First-principles data

We ran RPBE on GaNi2Mg in Fm-3m, No. 225 (compare: mixture) and found that its RPBE equilibrium volume is 13.43 A^3/atom and its energy of formation E_f at the RPBE level is -0.304 eV atom⁻¹.
When Ga15V48BC16 in Pmm2, No. 25 (compare: mixture) is calculated with RPBE, the RPBE equilibrium volume is 12.35 A^3/atom and the energy of formation E_f at the RPBE level is -0.399 eV atom⁻¹.
We ran RPBE on ZrAl2Ge in I4/mmm (compare: mixture) and found that its RPBE equilibrium volume is 17.89 A^3/atom and its energy of formation E_f at the RPBE level is -0.436 eV atom⁻¹.
When Ru3ErSi2 in Imma, No. 74 (compare: mixture) is calculated with RPBE (remark: 4f levels left out), the RPBE equilibrium volume is 16.22 A^3/atom and the energy of formation E_f at the RPBE level is -0.646 eV atom⁻¹.
When ScCuSb in F-43m (compare: mixture) is calculated with RPBE, the RPBE equilibrium volume is 20.87 A^3/atom and the energy of formation E_f at the RPBE level is -0.467 eV atom⁻¹.
When SnFe4Ti2Si in P4/mmm, No. 123 (compare: mixture) is calculated with RPBE, the RPBE equilibrium volume is 12.92 A^3/atom, the energy of formation E_f at the RPBE level is -0.381 eV atom⁻¹ and the maximum local magnetic moment (RPBE) is 0.00 μB.
When ZnMnN2 in P3m1 (compare: mixture) is calculated with RPBE, the RPBE equilibrium volume is 10.35 A^3/atom, the energy of formation E_f at the RPBE level is 0.092 eV atom⁻¹ and the maximum local magnetic moment (RPBE) is 2.54 μB.
When PtNa3 in P63/mmc, No. 194 (compare: elements) is calculated with RPBE, the RPBE equilibrium volume is 26.06 A^3/atom and the energy of formation E_f at the RPBE level is -0.078 eV atom⁻¹.
We ran RPBE on CuSe in P63mc (compare: structure) and found that its RPBE equilibrium volume is 21.60 A^3/atom and its energy of formation E_f at the RPBE level is -0.076 eV atom⁻¹. Experimentally, CuSe (P63/mmc) has a volume of 19.31 Å³/atom (diffraction) and a formation enthalpy of -39.5 kJ/mol (298 K).
When GaCo11 in P-3m1, No. 164 (compare: mixture) is calculated with RPBE, the RPBE equilibrium volume is 11.41 A^3/atom, the energy of formation E_f at the RPBE level is -0.014 eV atom⁻¹ and the maximum local magnetic moment (RPBE) is 1.73 μB.
When Hf13AuZn14O42 in P1, No. 1 (compare: mixture) is calculated with RPBE, the RPBE equilibrium volume is 12.41 A^3/atom, the energy of formation E_f at the RPBE level is -2.258 eV atom⁻¹ and the maximum local magnetic moment (RPBE) is 0.32 μB.